| crystal | space group | case | theory | remark | calculated band-gap energy [eV] | expt. |
|---|---|---|---|---|---|---|
| AuIn8 | I4/mmm | (100) surface, 4.9 Å film | DFT-PBEsol | - | 0.0 | - |
| ZrPt4Au4 | I4/mmm, tetragonal | - | DFT-r2SCAN | - | 0.0 | - |
| MnAu6Ag2 | C2/m | (100) surface, 8.6 Å film | DFT-HSE06 | - | 0.0 | - |
| Ba2SrReO6(010) surface | C2/m, monoclinic | slab thickness = 6.0 Å | DFT-PBEsol | - | 0.0 | - |
| CaPb2SnTe3S | Pm, monoclinic | - | DFT-PBEsol | - | 0.5 | - |
| Ti2Co(001) surface | I4/mmm, tetragonal | slab thickness = 9.5 Å | BEEF-vdW | - | 0.0 | bulk Ti2Co (Fd-3m): band gap 0 eV (a metal, no gap) |
| BeZnS2(100) surface | Pna21, orthorhombic | slab thickness = 12.4 Å | DFT-HSE06 | - | 4.3 | - |
| ZrSn3TeS7 | Pm, monoclinic | - | r2SCAN+D3(BJ) | - | 0.0 | - |
| BaSrPdAg(110) surface | F-43m, cubic | slab thickness = 8.1 Å | DFT (LDA) | - | 0.0 | - |
| SrHF | P4/nmm | (100) surface, 14.3 Å film | DFT-PBEsol | - | 2.9 | - |
| NbCr(110) surface | Pm-3m, cubic | slab thickness = 10.8 Å | r2SCAN+rVV10 | - | 0.0 | - |
| BaAgBi | P-6m2, hexagonal | - | DFT-HSE06 | - | 0.0 | - |
| ZrTiAg | - | (100)-oriented slab, thickness of about 9 Å, with substitution of the outermost Ag by Cu | DFT (LDA) | - | 0.0 | - |
| Sc2TeS | R3m | (11-20) surface, 3.8 Å film | DFT-r2SCAN | - | 0.0 | - |
| Sr2P(11-20) surface | R-3m, rhombohedral | slab thickness = 8.8 Å | optB88-vdW | - | 0.0 | - |
| Ti4SiC2Sb(11-20) surface | P-6m2, hexagonal | slab thickness = 7.8 Å | DFT-PBEsol | - | 0.0 | - |
| Bi2CuO4(100) surface | I4/mmm, tetragonal | slab thickness = 7.8 Å | HISS | - | 0.0 | bulk Bi2CuO4 (phase not stated): band gap 1.5 eV (photocathode material) |
| Y6CuSe3S2(010) surface | C2/m, monoclinic | slab thickness = 11.9 Å | DFT-HSE06 | - | 0.0 | - |
| MgCd2S3 | Cmc21 | (100) surface, 18.4 Å film | DFT-PBEsol | - | 2.1 | - |
| In2Ga4Te3S3 | Cm | sheet, 2 layers | HSE06+D3(BJ) | - | 1.7 | - |
| MnFe2Pt8(100) surface | C2/m, monoclinic | slab thickness = 13.3 Å | DFT-HSE06 | - | 0.0 | - |
| CaTi2WO8 | C2/m, monoclinic | - | DFT-HSE06 | - | 3.5 | - |
| TaVW4(110) surface | P4/mmm, tetragonal | slab thickness = 6.7 Å | HSE12+SOC | - | 0.0 | - |
| Mn3Fe4Co2Ni | Pmmm | - | DFT-PBEsol | doubtful | 0.0 | - |
| SnGeO4(110) surface | I41md, tetragonal | slab thickness = 9.2 Å | TM | - | 2.1 | - |
| MgY2 | Cmcm | (001) surface, 8.1 Å film | SG4 | - | 0.0 | - |
| Ti2BN(100) surface | Cmcm, orthorhombic | slab thickness = 6.2 Å | HSE12s | - | 0.0 | - |
| Nb5Mo(110) surface | P4/mmm, tetragonal | slab thickness = 9.2 Å | DFT (LDA) | - | 0.0 | - |
| Hf2CSb(11-20) surface | R-3m, rhombohedral | slab thickness = 8.5 Å | SOGGA | - | 0.0 | - |
| ZrAu2Al2(100) surface | P4/nmm, tetragonal | slab thickness = 6.1 Å | HISS | - | 0.0 | - |
| GeP | R3m, rhombohedral | free-standing 2D crystal, 2L | HSE12 | - | 1.6 | bulk GeP (C2/m): band gap 0.9 eV |
| RhPt3In | - | (001)-oriented slab, t_film ≈ 8 Å, surface ∥ parent {110}_tet, Ga replacing the outermost In | rev-vdW-DF2 | - | 0.0 | - |